Computed values

Mn5Si3-type Zr5Si3 / revPBE / lattice constant a: 8.032 angstrom / c: 5.605 angstrom; vs expt.: a = 7.87, c = 5.547 Å (impurity-stabilised (C, N, B or O))
CuV2S4 [Fd-3m] / OFR2 / lattice constant a: 9.765 angstrom; vs expt.: a = 9.824 Å (spinel)
Zr2Ga [I4/mcm] / DFT (LDA) / lattice constant a: 6.545 angstrom / c: 5.367 angstrom; vs expt.: a = 6.712, c = 5.443 Å (CuAl2 type)
magnesium metasilicate ilmenite / HSE06+D3 / lattice constant a: 4.692 angstrom / c: 13.424 angstrom; vs expt.: a = 4.744, c = 13.566 Å (akimotoite, 298 K)
chalcopyrite magnesium silicon diphosphide / r2SCAN+rVV10 / lattice constant a: 5.715 angstrom / c: 10.152 angstrom; vs expt.: a = 5.718 Å (chalcopyrite, 298 K)
Eu3In2P4 [No. 58] / DFT (LDA) / lattice constant a: 6.298 angstrom / lattice parameter b: 15.542 angstrom / c: 4.207 angstrom; vs expt.: a = 6.699, b = 16.097, c = 4.271 Å (90 K, diffraction, on the paper's own axes)
tetragonal dimolybdenum nitride / DFT-PBEsol / lattice constant a: 4.213 angstrom / c: 7.956 angstrom; vs expt.: a = 4.204 Å (β, tetragonal)
MgNi3C [No. 221] / BEEF-vdW / lattice constant a: 3.840 angstrom; vs expt.: a = 3.806 Å (cubic antiperovskite, powder)
CsCl-type ScPd / DFT (LDA) / lattice constant a: 3.229 angstrom; vs expt.: a = 3.283 Å (CsCl type)
rutile (titanium(IV) oxide) / B3LYP / lattice constant a: 4.621 angstrom / c: 2.962 angstrom; vs expt.: a = 4.596, c = 2.96 Å (rutile, powder, 295 K, Guinier X-ray diffraction)
TiRh3 [No. 221] / revPBE+D3 / lattice constant a: 3.786 angstrom; vs expt.: a = 3.821 Å (AuCu3 type)
iridarsenite (iridium diarsenide) [No. 14] / DFT-PBE / lattice constant a: 6.134 angstrom / lattice parameter b: 6.143 angstrom / c: 6.239 angstrom; vs expt.: a = 6.055, b = 6.072, c = 6.159 Å (powder, on the paper's own axes)
Cs2HgCl4 [Pnma] / DFT-PBEsol / lattice constant a: 9.764 angstrom / lattice parameter b: 7.468 angstrom / c: 13.658 angstrom; vs expt.: a = 9.789, b = 7.541, c = 13.418 Å (diffraction, on the paper's own axes)
KAg2SbS3 [No. 2] / SCAN / lattice constant a: 6.791 angstrom / lattice parameter b: 9.351 angstrom / c: 10.954 angstrom / angle between the b and c axes: 91.09 ° / lattice parameter β: 92.90 ° / lattice angle γ: 90.21 °
KV2O4(IO3)3 [No. 46] / optB88-vdW / lattice constant a: 13.875 angstrom / lattice parameter b: 10.252 angstrom / c: 7.950 angstrom; vs expt.: a = 14.136, b = 10.201, c = 8.064 Å (293 K, diffraction, on the paper's own axes)
K2NiF4-type Ba2ZrS4 / DFT (LDA) / lattice constant a: 4.883 angstrom / c: 15.436 angstrom; vs expt.: a = 4.854, c = 15.911 Å (single crystal, 100 K, single-crystal X-ray diffraction)
RbInS2 [No. 15] / PBE0 / lattice constant a: 11.210 angstrom / lattice parameter b: 11.210 angstrom / c: 15.729 angstrom / lattice parameter β: 100.33 °; vs expt.: a = 11.065, b = 11.064, c = 15.58 Å (single crystal, 153 K, single-crystal X-ray diffraction, on the paper's own axes)
K3SmAs2S8 [C2/c] / PBE0 / lattice constant a: 10.501 angstrom / lattice parameter b: 19.363 angstrom / c: 9.052 angstrom / lattice parameter β: 117.87 °
LiOH [P4/nmm] / DFT-r2SCAN / lattice constant a: 3.521 angstrom / c: 4.282 angstrom; vs expt.: a = 3.55, c = 4.35 Å (tetragonal)
LiCu3TiS4 [No. 215] / DFT-r2SCAN / lattice constant a: 5.475 angstrom; vs expt.: a = 5.506 Å (single crystal, 293 K, single-crystal X-ray diffraction)
CsOs2O6 [No. 227] / optB88-vdW / lattice constant a: 10.217 angstrom; vs expt.: a = 10.149 Å (β-pyrochlore)
BaIrO3 [Pm-3m] / optB86b-vdW / lattice constant a: 4.032 angstrom; vs expt.: a = 4.101 Å (diffraction)
MnGa4 [Im-3m] / vdW-DF-cx / lattice constant a: 5.539 angstrom; vs expt.: a = 5.596 Å (cubic PtHg4 type, 300 K, powder X-ray diffraction)
Heusler Pd2HfAl [No. 225] / DFT-PBE / lattice constant a: 6.428 angstrom; vs expt.: a = 6.376 Å (L2_1 Heusler, polycrystal, powder XRD)
Cs2CdSn3Se8 [No. 19] / r2SCANh / lattice constant a: 8.042 angstrom / lattice parameter b: 13.180 angstrom / c: 18.718 angstrom; vs expt.: a = 7.934, b = 12.734, c = 18.539 Å (293 K, diffraction, on the paper's own axes)
Tl2TeI6 [No. 14] / DFT-PBE / lattice constant a: 8.004 angstrom / lattice parameter b: 8.807 angstrom / c: 13.809 angstrom / lattice parameter β: 124.63 °; vs expt.: a = 7.765, b = 8.174, c = 13.756 Å (X-ray powder diffraction, on the paper's own axes)
Cu2O(SO4) [C2/m] / BEEF-vdW / lattice constant a: 9.543 angstrom / lattice parameter b: 6.499 angstrom / c: 7.918 angstrom / lattice parameter β: 123.56 °; vs expt.: a = 9.37, b = 6.319, c = 7.639 Å (on the paper's own axes)
delafossite CuInO2 [R-3m] / MS2 / lattice constant a: 3.310 angstrom / c: 17.284 angstrom; vs expt.: a = 3.292, c = 17.388 Å (delafossite)
CsCuS6 [P-1] / PBE+D3 / lattice constant a: 7.100 angstrom / lattice parameter b: 10.666 angstrom / c: 11.141 angstrom / angle between the b and c axes: 74.56 ° / lattice parameter β: 86.32 ° / lattice angle γ: 78.15 °
beta-lithium aluminide [No. 227] / PBE0 / lattice constant a: 6.326 angstrom; vs expt.: a = 6.37 Å (δ, cubic)
C49 zirconium disilicide / r2SCAN-L / lattice constant a: 3.685 angstrom / lattice parameter b: 14.955 angstrom / c: 3.659 angstrom; vs expt.: a = 3.72, b = 14.76, c = 3.67 Å (diffraction, on the paper's own axes)
rock salt vanadium(III) nitride / DFT (LDA) / lattice constant a: 4.042 angstrom; vs expt.: a = 4.13 Å (B1 (rock-salt), approximate composition)